Computed values

Experiment gives CdSe (P63mc) a volume of 28.05 Å³/atom (diffraction).
Task: estimate the PW91 result for zinc-blende CdSe.
Answer: atomic volume 29.2 Å^3/atom

Task: estimate the DFT (LDA) result for InSe (#216).
Answer: atomic volume 32.8 Å^3/atom